First-principles data

| crystal | symmetry | system | theory | remark | top optical phonon [cm-1] | measured |
|---|---|---|---|---|---|---|
| CaPb2Sn3O9 | P4mm | - | MACE-MPA-0+D3(BJ) (machine-learned potential) | without LO-TO splitting | 721 | - |
| As1 Cl1 Ti1 | P3m1, no. 156 | +2% biaxial strain in the (0001) plane | optB88-vdW | without LO-TO splitting | 307 | - |
| Ir2 Ni1 Si6 | I4/mmm, no. 139 | - | PBEsol | without LO-TO splitting | 404 | - |
| Cd1 Hg1 S3 Zn1 | Imm2, no. 44 | - | PET-OMAD-S (machine-learned potential) | without LO-TO splitting | 295 | - |
| Ge1 Pt1 Zr1 | F-43m, no. 216 | - | PW91 | without LO-TO splitting | 201 | - |
| B1 Ga1 P2 | P3m1, no. 156 | - | MACE-MPA-0 (machine-learned potential) | without LO-TO splitting | 517 | - |
| Hf3Zr2N5 | R-3m | - | PBE | without LO-TO splitting | 509 | - |
| Cu1 F5 Li4 | I4/mmm, no. 139 | - | PBEsol | without LO-TO splitting | 566 | - |
| ScAl3O6 | R-3 | - | SevenNet-l3i5 (machine-learned potential) | without LO-TO splitting | 700 | - |
| anatase (titanium(IV) oxide) | - | +2% uniaxial strain along [001], other dimensions held | GFN1-xTB (tight binding) | without LO-TO splitting | 527 | unstrained TiO2 (anatase, I41/amd): highest zone-centre phonon 639 cm⁻¹ (powder, Raman) |
| ordered AlP0.2As0.8 | I-4, no. 82 | -1.5% biaxial strain in the (001) plane | PBEsol | without LO-TO splitting | 416 | - |
| Al1 As1 B1 N1 | P3m1, no. 156 | - | PBEsol | without LO-TO splitting | 859 | - |